First-principles data

PBEsol gives Fe6PtNi (P4/mmm, tetragonal) ((110) biaxial strain, ε = -1.5%) a lattice parameter along the a axis of 3.920 Å, a unit-cell parameter c of 6.091 Å, a ρ_calc of 10.46 g/cm^3, an average nearest-neighbor distance of 2.459 Å, a minimum first-shell distance around Ni of 2.435 Å and a distance from Ni to its farthest first-shell neighbor of 2.435 Å.
Measurements on SnS2 (P-3m1) find a = 3.64 Å (hP3) and a density of 4.51 g/cm³ (hexagonal). PBE+D3(BJ) gives 2H-SnS2 (P-3m1) a lattice parameter along the a axis of 3.664 Å, a unit-cell parameter c of 5.788 Å, a ρ_calc of 4.512 g/cm^3 and an average nearest-neighbor distance of 2.580 Å.
PBEsol gives Co10Pd5Ni (Pm, monoclinic) (+1% [001] uniaxial strain) a lattice parameter along the a axis of 4.430 Å, a b of 5.179 Å, a unit-cell parameter c of 8.327 Å, a ρ_calc of 10.26 g/cm^3, an average nearest-neighbor distance of 2.455 Å and a minimum first-shell distance around Pd of 2.522 Å.
Experimentally, unstrained Hf2Ge (I4/mcm) has a = 6.596, c = 5.291 Å (polycrystal, X-ray powder diffraction). PBE predicts that Hf2Ge (I4/mcm) (-2% biaxial strain in the (001) plane) has a lattice parameter along the a axis of 6.499 Å, a unit-cell parameter c of 5.391 Å, a ρ_calc of 12.53 g/cm^3, an average nearest-neighbor distance of 2.766 Å, a minimum first-shell distance around Hf of 2.801 Å and a distance from Hf to its farthest first-shell neighbor of 3.472 Å.